cubic MgNbNi2 in Fm-3m
functional: MN15-L
computed electronic band gap: 0.0 eV

triclinic C6Al2Cl10N2S4 in P-1, pressure: 1.5 GPa
functional: HSE06+D3
mean atomic volume: 21 Å³ per atom
measured: C6Al2Cl10N2S4 (P-1) at ambient pressure: volume = 22.63 Å³/atom (293 K, diffraction)

orthorhombic CdMgSeTe in Pmn21
functional: r²SCAN
ΔHf: -1.0 eV/atom

orthorhombic C10H4F2O2Te in Pnma
functional: r²SCAN+D3(BJ)
mean atomic volume: 12 Å³ per atom

triclinic ScGaNb2O8 in P-1, under biaxial strain of +3% in the (010) plane
functional: CHGNet 0.3.0+D3(BJ) (machine-learned potential)
mean atomic volume: 12 Å³ per atom

cubic Nb3Ag in Pm-3n
functional: optB88-vdW
lowest optical-branch frequency at the BZ center (negative for an imaginary mode): 83.74 cm⁻¹

C4H9N7 in P21/m
functional: r²SCAN+D3(BJ)
remark: doubtful: it includes the strain energy of another functional's geometry
ΔHf: 0.0 eV/atom

Al4SiO4 in Cmc21
functional: PBEsol
ΔHf: -2.1 eV/atom

Ba4SrPbN2Bi2 in Cmmm
functional: PBEsol
computed electronic band gap: 0.0 eV

monoclinic Sr2CrSbO6 in C2/m, 120° magnetic spiral
functional: PBEsol
average nearest-neighbor distance: 2.084 Å

triclinic C7H5NO5 in P-1, under biaxial strain of +0.75% in the (001) plane
functional: HSE06+D3
computed electronic band gap: 3.6 eV

tetragonal IrMn in P4/mmm, under biaxial strain of +1.5% in the (001) plane
functional: LDA (VWN)
electronic DOS in a window of about ±0.4 eV centered on the Fermi energy: 1.013 states/eV per atom
highest spin magnetic moment among all atomic sites: 1.943 μB